Calculated properties

Formula & Symmetry & System & measured & Functional & Volume [Å³ per atom] \\
\hline
2H-MoTe2 & P63/mmc & -1.5% uniaxial strain along [1-100] & unstrained MoTe2 (P63/mmc): volume = 24.96 Å³/atom (diffraction) & LDA & 23.9 \\